First-principles data

AuCu3-type LaPd3 by DFT-PBE → volume 19.0 Å³/atom; vs measured: volume 18.89 Å³/atom (diffraction)
spinel MgRh2O4 by CHGNet 0.3.0 (machine-learned potential) → bulk modulus 136 GPa
ordered Ga0.5Al0.5N (P3m1), +1.5% uniaxial strain along [1-100] by WC → calculated smallest direct gap 2.694 eV
ZrMo5N6 (C2/m) by DFT-PBE → formation energy -0.61 eV/atom
ordered Al0.75Ga0.25Sb0.5As0.5 (Fmm2), +0.8% biaxial strain in the (001) plane by DFT-PBE → hole mass (harmonic mean over directions) 0.125 m_e, energy relative to the unstrained cell 0.926 meV/atom, mean in-plane stress, positive in tension 0.705 GPa
ordered InCl0.5Br0.5 (Amm2) by DFT-PBEsol → density 4.953 g/cm³, mean distance to the nearest neighbour 2.895 Å, lattice constant a 4.435 Å, lattice constant b 4.382 Å, lattice constant c 11.90 Å, mean distance from the In site to its first shell of neighbours 3.133 Å
Ga2NP (Amm2) by r2SCAN+D3(BJ) → volume 18.0 Å³/atom
Pt4B3 (C2/c) by DFT-PBEsol → density of states within about 0.4 eV of the Fermi level 0.229 states/eV per atom
Ba2AsTaO6 (P4/mmm) by MACE-MPA-0 (machine-learned potential) → bulk modulus 117 GPa
akimotoite (MgSiO3) (R-3) by DFT-PBE → formation energy -2.68 eV/atom; vs measured: formation enthalpy -1490 kJ/mol (ilmenite, 298 K)
CaTiB4C4 (P4/m), -3% biaxial strain in the (001) plane by DFT-PBEsol → volume 8.6 Å³/atom
BiSbS3, sheet, +1.5% uniaxial strain in its plane, at right angles to a shortest lattice vector by HSE06@PBE → calculated band gap 1.29 eV
bcc iron (Im-3m) by DFT-PBEsol → density of states within about 0.2 eV of the Fermi level 0.964 states/eV per atom, mean Fermi velocity 3.969 10⁵ m/s, spin polarisation near the Fermi level 46.86 %, largest spin moment on one atom 2.243 μB, Drude plasma energy (mean over directions) 6.654 eV, resistivity times mean free path, ρλ (mean over directions) 5.449 10⁻¹⁶ Ω m²; vs measured: ordered moment 2.2 μB (bcc, for Fe, 0 K, neutron diffraction), plasma energy 4.1 eV
anatase TiO2 (I41/amd), -1% uniaxial strain along [001] by GFN1-xTB (tight binding) → volume 10.1 Å³/atom; vs measured: unstrained TiO2 (I41/amd): volume 11.17 Å³/atom (diffraction)
strontium aluminum tantalate (P4/mmm) by DFT-PBEsol (remark: doubtful: it includes the strain energy of another functional's geometry) → formation energy -3.09 eV/atom
ordered MgS0.25Se0.75 (Pm), -1.2% uniaxial strain along [001] by DFT-r2SCAN → calculated band gap 3.49 eV